First-principles data

crystal & symmetry & system & theory & remark & mean electron effective mass [electron masses] & experiment \\
\hline
InB3N4 & P-43m, cubic & +1.5% biaxial strain in the (001) plane, other dimensions held & GFN1-xTB (tight binding) & doubtful & 0.66 & - \\
MgO & Fm-3m, cubic & +4.5% shear strain between [001] and [110] & GGA-PBEsol & - & 0.34 & - \\
GaYN2 & P-4m2, tetragonal & - & LAK & - & 0.24 & - \\
zinc-blende ZnS & F-43m & +1.6% biaxial strain in the (001) plane, other dimensions held & r²SCAN & - & 0.19 & unstrained ZnS (F-43m): electron mass = 0.2 m_e (infrared cyclotron resonance in pulsed fields) \\